[DFT (r2SCAN)] WAl5 in P6322, (30-34) surface: surface energy = 1.75 J/m2
[DFT-PBEsol] orthorhombic SrCoGa₄ in Pmma, #51, (101) surface plane, no spin: surface energy = 1.17 J/m2
[DFT (r2SCAN)] monoclinic Sr₂CaGe₂N₂ in P2₁/m, #11, (201̄) surface plane: work function = 2.87 eV
[DFT (r2SCAN)] orthorhombic MnFe₆Sn in Cmmm, #65, (010) surface plane: surface energy = 1.90 J/m2
[r2SCAN with independent particles and HSE06's gap, at 589 nm] monoclinic Be₅Te₃Se₂ in C2, #5: birefringence at 589 nm, if that lies below the direct gap = 0.002, refractive index at 589 nm, if that lies below the direct gap = 2.65
[derived from AMSET without the carriers' screening of phonons (r2SCAN's bands fitted to HSE06's, with spin-orbit coupling), and from the phonons' Boltzmann equation (r2SCAN+rVV10)] tetragonal Cu₂InAlTe₄ in I4̄, #82: peak figure of merit with holes at 600 K for the lattice scaled from 300 K = 0.317
[DD-r2SCANH] NaSmSe2 in R-3m (remark: 4f levels left out): calculated band gap = 3.14 eV
[the Boltzmann equation for a metal (r2SCAN, scaled by Ziman's formula, with PBEsol's spin-orbit correction)] tetragonal PtCuGa₄ in P4/mmm, #123: phonon-limited resistivity at 77 K by Ziman's formula in r2SCAN, with any correction for spin-orbit coupling = 2.22 μΩ cm
[HSE06+D3] hexagonal ZnIn₂S₄ in P3̄m1, #164: net magnetic moment = 0.00 μB/atom
[Meep, on r2SCAN] tetragonal Rh₂ZnH₂ in I4/mmm, #139: contrast of the mask's dense lines = 99.8 %, mask's difference in best focus between two pitches = 8.3 nm
[DFT (r2SCAN)] Nd2Er3Te6 in C2/m: plasma energy in r2SCAN = 3.81 eV, resistivity at 300 K of a square wire 8 nm wide in r2SCAN = 59.2 μΩ cm, phonon-limited resistivity at 77 K by Ziman's formula in r2SCAN = 8.75 μΩ cm, Drude lifetime of the electrons at 300 K in r2SCAN = 8.2 fs, rise of the phonon-limited resistivity with temperature at 300 K in r2SCAN = 0.343 % per K, ratio of the highest to the lowest resistivity by direction in r2SCAN = 1.52
[r2SCAN+U+rVV10] trigonal PbMn₂Cl₆ in P3̄1m, #162, (101̄1) surface plane: ionization energy = 6.93 eV
[r2SCANh] monoclinic BaMg₂Al₂N₄ in Cm, #8 (remark: without LO-TO splitting): highest zone-center phonon frequency = 748 cm-1
[DFT (r2SCAN)] orthorhombic MnFe₂Sn₃ in Cmmm, #65, (110) surface plane: surface energy = 1.00 J/m2
[r2SCAN+U] alpha-MnMoO4-type CrVO₄: bulk modulus = 163 GPa; vs experiment: CrVO4 (orthorhombic CrVO4-type (phase III), Cmcm): bulk modulus 63 GPa (300 K, high-pressure powder XRD)
[r2SCAN+rVV10] tetragonal Ti₄Fe in I4/m, #87: net magnetic moment = 0.13 μB/atom